First-principles data

crystal & symmetry & measured & theory & result \\
\hline
BaWS4 & I41/acd & - & HSE06 & computed direct gap Eg^dir 2.85 eV \\
La3Cu3Bi4 & #220 & - & r²SCANh & computed direct gap Eg^dir 0.76 eV; volumetric mass density 9.38 g/cm^3; energy above the lowest-energy combination of other phases 7 meV/atom \\
Li2LaSiN3 & #12 & - & HSE06 & computed direct gap Eg^dir 2.38 eV; computed SOC-corrected band gap 2.38 eV \\
ordered In0.25Al0.75N & #31 & - & r2SCAN & computed direct gap Eg^dir 3.19 eV \\
Ag4BeAl2Si3O12 & #112 & - & HSE06 & computed direct gap Eg^dir 3.58 eV; computed SOC-corrected band gap 3.54 eV; volumetric mass density 3.44 g/cm^3; energy above the lowest-energy combination of other phases 23 meV/atom \\
ScAl3C3 & #160 & - & HSE06 & computed direct gap Eg^dir 2.40 eV \\
Re2Se3S & P-1 & - & HSE06 & computed direct gap Eg^dir 1.90 eV; computed SOC-corrected band gap 1.67 eV \\
InGaSe3 & P31c & - & HSE06 & computed direct gap Eg^dir 1.25 eV \\
Al3VO6 & #2 & - & r²SCAN+U & computed direct gap Eg^dir 1.54 eV \\
Sr2VO4Cl & #57 & - & r2SCAN & computed direct gap Eg^dir 4.18 eV \\
Ba2Sr2Ni8V7MoO32 & #5 & - & r²SCAN+U & computed direct gap Eg^dir 1.37 eV; computed SOC-corrected band gap 1.36 eV \\
Ba3Ta6Si4O26 & #189 & - & HSE06 & computed direct gap Eg^dir 4.65 eV; computed SOC-corrected band gap 4.63 eV \\
AlPoI & #31 & - & HSE06 & computed direct gap Eg^dir 2.76 eV \\
ordered Sr0.25Ca0.75CuN & #44 & - & HSE06 & computed direct gap Eg^dir 1.50 eV; computed SOC-corrected band gap 0.67 eV \\
Cu3Mg2SbO6 & #12 & - & HSE06 & computed direct gap Eg^dir 2.51 eV; computed SOC-corrected band gap 2.49 eV; volumetric mass density 5.30 g/cm^3; energy above the lowest-energy combination of other phases -46 meV/atom \\
titania (TiO2) & #12 & TiO2 (anatase, I41/amd): smallest direct gap 3.98 eV (experiment quoted from earlier work) & HSE06 & computed direct gap Eg^dir 4.29 eV \\